First-principles data

CuTl3O2 (P21/c, monoclinic) by r2SCAN+U => calculated band gap 1.39 eV
ScBaO3 (Pm-3m, cubic) by r2SCAN => rigidity modulus 50 GPa, Young's modulus E 133 GPa
YGeAsO6 (P312), temperature: 300 by Boltzmann equation in the hybrid HSE06 => average κ_L at room temperature (HSE06, BTE) 15.05 W/mK, smallest principal value of the HSE06 BTE lattice thermal conductivity tensor at room temperature 11.97 W/mK, lattice thermal conductivity anisotropy ratio κ_max/κ_min at room temperature (BTE, HSE06) 1.39, HSE06 mean relative line width of the phonon modes at room temperature from the Peierls-Boltzmann equation 0.96 %, HSE06 BTE fraction of phonon thermal conductivity arising from intermode tunneling at room temperature 1.76 %
ZnLaGeH (P3m1, trigonal), temperature: 300 by Boltzmann equation in the hybrid HSE06 => orientation-averaged phonon thermal conductivity at room temperature calculated with the HSE06 hybrid functional 7.9 W/mK, smallest principal value of the HSE06 BTE lattice thermal conductivity tensor at room temperature 6.35 W/mK, lattice thermal conductivity anisotropy ratio κ_max/κ_min at room temperature (BTE, HSE06) 1.37, HSE06 mean relative line width of the phonon modes at room temperature from the Peierls-Boltzmann equation 1.34 %, HSE06 BTE fraction of phonon thermal conductivity arising from intermode tunneling at room temperature 0.89 %
sodium cyanate (R3m, rhombohedral) by rev-vdW-DF2 => volume 14.1 A^3/atom [experiment: volume = 13.93 Å³/atom (diffraction)]
ScNb3O6 (P6322) by r2SCAN (remark: without LO-TO splitting) => highest-frequency Γ mode without LO–TO splitting 708 cm-1
CuBSeS (Cc, monoclinic) by r2SCAN => volume 15.4 A^3/atom
Sn2InNi3 (P6/mmm, hexagonal) by r2SCAN => ρ(300 K) for 8 nm × 8 nm wire from r2SCAN 10.0 μΩ cm